BaPbZr2O6 (space group Amm2), at 12 GPa | DFT (PBE) | mean electron mass: 0.59 electron masses
tetragonal perovskite AgCsF3 | DFT (PBE) | lattice constant a: 6.544 Å | lattice constant c: 8.772 Å | density: 5.266 g/cm³ | mean distance to the nearest neighbour: 2.336 Å [measured: a = 6.489, c = 8.52 Å (powder, X-ray diffraction)]
SnSe2 (space group Ibam), +1% uniaxial strain along [100] | PET-OMAD-S+D3(BJ) (machine-learned potential) | volume: 28.4 Å³ per atom [measured: unstrained SnSe2 (P-3m1): volume 25.64 Å³/atom (diffraction)]
Bi2Te3, 2D slab | DFT (PBE) | electron affinity: 4.11 eV
O7Sr2TaV (space group Cmcm, #63) | PBE+U | largest spin moment on one atom: 0.000 μB
diamond-cubic Ge (space group Fd-3m) | Tersoff (force field) | volume: 22.6 Å³ per atom [measured: volume 22.63 Å³/atom (diffraction)]
Zn3Mn (space group Pm-3m) | DFT (LDA) (remark: not the ground state) | density of states within about 0.2 eV of the Fermi level: 0.550 states/eV per atom | mean Fermi velocity: 3.898 10⁵ m/s | spin polarisation near the Fermi level: 9.64 % | largest spin moment on one atom: 2.022 μB [measured: Zn3Mn (α): ordered moment 2.5 μB (for Mn, neutron diffraction)]
GaIn10Pb (space group C2, #5) | DFT (PBEsol) | density of states within about 0.4 eV of the Fermi level: 0.472 states/eV per atom
FeRu (space group R-3m, #166) | DFT (LDA) (remark: not the ground state) | net moment: 0.00 μB per atom
BiCdClS2 (space group Pnma, #62), (100)-plane biaxial strain: -1% | DFT (PBEsol) | lattice constant a: 9.496 Å | lattice constant b: 3.915 Å | lattice constant c: 12.40 Å | density: 6.068 g/cm³ | mean distance to the nearest neighbour: 2.607 Å | shortest distance from Cl to its first shell of neighbours: 2.664 Å [measured: BiCdClS2 (Pnma): a = 9.541 Å (293.15 K, X-ray diffraction, on the paper's own axes)]
cubic AlLaO3 (space group Pm-3m, #221), uniaxial ε_[110] = +3%, ε⊥ = 0 | WC | hole mass (harmonic mean over directions): 0.938 m_e
elpasolite Cs2LiYCl6 (space group Fm-3m), +2% uniaxial strain along [110], other dimensions held | DFT (r2SCAN) | mean electron mass: 1.48 electron masses